Simulation summary

crystal  space group  case  functional  remark  result  lab value
Cu3TaTe4  P-43m  -  DD-r²SCANH with spin-orbit coupling  -  calculated E_gap 1.70 eV  -
Ba3Ga2O6  #14  -  DFT (r2SCAN)  -  bulk modulus B_0 61 GPa  -
BEL  #15  -  DFT (PBEsol)  -  ρ 6.18 g cm⁻³; decomposition energy (negative if stable) 11 meV atom⁻¹  density 6.061 g/cm³ (monoclinic, single crystal)
Cd4Se3Te  #25  -  hybrid DFT (HSE06)  -  calculated smallest direct band-gap energy E_g,dir 1.25 eV; calculated E_gap with SO coupling 1.11 eV  -
Ca3InP3  Pnma  -  hybrid DFT (HSE06)  -  calculated E_gap 1.67 eV  -
Co3Ga2Ge2(01-12) surface  #166  spin-restricted  r²SCAN+rVV10  -  WF 4.70 eV  -
CaLaMgTaO6  P21  -  r²SCAN+rVV10  -  average volume per atom 12.2 Å^3/atom  -
FeSe2  Pa-3  -  hybrid DFT (HSE06)  -  calculated smallest direct band-gap energy E_g,dir 1.58 eV  -
AuC2Hf4N  #166  neutral V(N) center, nitrogen chemical potential at its upper limit  DFT (r2SCAN)  -  formation energy 3.47 eV  -
FeCo4Al3  P4/mmm  (103) surface  RPBE  -  surface energy per unit area 2.11 J/m2  -
HfI6Li2  #148  -  r²SCAN+D4  -  E_form -1.22 eV/atom  -
MoO4Zr  #13  -  r²SCAN+U  -  G 73 GPa; Young's modulus E 197 GPa  -
Fe13Ir3  P4/mmm  -  DFT (r2SCAN)  -  maximum local magnetic moment 2.99 μ_B; net magnetization 2.27 T; unsigned degree of spin polarisation at E_F 19 %; energy of the lowest non-ferromagnetic order relative to the ferromagnetic state 111 meV per magnetic atom  -
CoIr2Te6(40-1) surface  #12  -  DFT (r2SCAN)  -  surface energy per unit area 0.54 J/m2  -
Al2CaNi3  #191  -  r²SCAN+rVV10  -  E_form -0.46 eV/atom  -
GaVO3  P-1  -  r²SCAN+U  -  maximum local magnetic moment 1.50 μ_B; net magnetization 0.00 T; energy of the lowest non-ferromagnetic order relative to the ferromagnetic state -12 meV per magnetic atom  -
NSi2Ta3(221) surface  #213  -  DFT (r2SCAN)  on the SiN side of (221), O next to Ta, H to N and Ta  ΔE‡_diss(H2O*, r²SCAN) 0.36 eV; DFT-r2SCAN transition-state energy for bond cleavage in H2O -0.838 eV  -
Mo2NaO6Sr  #123  spin-restricted  r²SCAN+rVV10  -  average volume per atom 12.0 Å^3/atom  -
Bi2Th  #62  -  DFT (r2SCAN)  -  magnetic moment 0.00 μB per atom  -
Ga5NSr6(10-14) surface  #167  -  DFT (r2SCAN)  -  WF 2.71 eV  -
MnP-type RhSb  -  -  DFT (r2SCAN)  another defect is cheaper  minimum anti-site pair energy 6.05 eV  -
AlCuS4Sn  #74  -  the study of doping limits (r²SCAN+rVV10, against HSE06's band edges)  -  n-type doping limit below the CBM -0.06 eV; p-type doping limit above the VBM 0.53 eV; lesser of the p-type doping limit above E_V and the n-type doping limit below E_C -0.06 eV  -
AuMg3  #194  -  DFT (r2SCAN)  -  average volume per atom 20.1 Å^3/atom  volume 19.72 Å³/atom (diffraction)
C3Ta2Ti2  #166  -  DFT (r2SCAN)  -  average surface energy of the equilibrium crystal shape 2.22 J/m2; area fraction of the dominant facet family in the Wulff shape 91.7 %; flatness of the equilibrium crystal shape 1; elongation of the Wulff shape 1.06; sphericity of the equilibrium crystal shape 0.82; energy of formation for a particle 5 nanometres in size -0.653 eV/atom  -